{"formula": "Tl2MgSnS4", "sg": "I-42m", "xc": "HSE06", "computed direct band gap [eV]": 1.45}
{"formula": "KTiTaO5", "sg": "Pnma", "xc": "r2SCANh", "computed direct band gap [eV]": 4.59, "computed energy gap including spin-orbit interaction [eV]": 4.52, "density [g/cm3]": 5.16, "formation energy with respect to competing phases [meV atom⁻¹]": 21}
{"formula": "Sm2MnRhO6", "sg": "P21/c", "xc": "HSE06", "remark": "4f levels left out", "computed direct band gap [eV]": 2.08}
{"formula": "ordered Cd0.2Zn0.8Se", "sg": "I-4m2", "xc": "HSE06", "computed direct band gap [eV]": 2.11, "measured": "Cd0.2Zn0.8Se (alloy, zincblende, F-43m): band gap = 2.37 eV (film, 300 K, spectroscopic ellipsometry)"}
{"formula": "Zn4BeS5", "sg": "I-4", "xc": "HSE06", "computed direct band gap [eV]": 3.88}
{"formula": "pyrite-type MgSe2", "xc": "HSE06", "computed direct band gap [eV]": 2.87}
{"formula": "LuCuO2", "sg": "P63/mmc", "xc": "HSE06", "computed direct band gap [eV]": 4.13}
{"formula": "CsNaHfTe3", "sg": "Cmcm", "xc": "HSE06", "computed direct band gap [eV]": 0.90}
{"formula": "Ca2BiO2(AsO4)", "sg": "Cmc21", "xc": "HSE06", "computed direct band gap [eV]": 4.59, "computed energy gap including spin-orbit interaction [eV]": 4.19, "density [g/cm3]": 5.13, "formation energy with respect to competing phases [meV atom⁻¹]": -26}
{"formula": "Gd3GaO6", "sg": "R-3", "xc": "HSE06", "computed direct band gap [eV]": 5.76, "computed energy gap including spin-orbit interaction [eV]": 5.47}
{"formula": "CuGa3As2Te2", "sg": "P-4m2", "xc": "HSE06", "computed direct band gap [eV]": 0.84, "computed energy gap including spin-orbit interaction [eV]": 0.67, "density [g/cm3]": 5.59, "formation energy with respect to competing phases [meV atom⁻¹]": 17}
{"formula": "KSbP2S6", "sg": "P21", "xc": "HSE06", "computed direct band gap [eV]": 3.17, "computed energy gap including spin-orbit interaction [eV]": 3.09, "measured": "optical gap = 2.9 eV (give or take 0.1, at room temperature, by diffuse reflectance, on a powder), band gap = 2.9 eV (powder, 295 K, UV-vis diffuse reflectance)"}
{"formula": "Mg2In2SeS4", "sg": "P-3m1", "xc": "HSE06", "computed direct band gap [eV]": 1.34}
{"formula": "arsenopyrite-type RuSbS", "xc": "HSE06", "computed direct band gap [eV]": 1.74}
{"formula": "ZnIn2Se4", "sg": "I-4", "xc": "HSE06", "computed direct band gap [eV]": 1.94, "computed energy gap including spin-orbit interaction [eV]": 1.80, "measured": "smallest direct gap = 1.82 eV (thiogallate, 300 K, optical), band gap = 1.82 eV (defect chalcopyrite, 298 K)"}
{"formula": "double perovskite Sr2GdRuO6", "xc": "HSE06", "computed direct band gap [eV]": 2.51}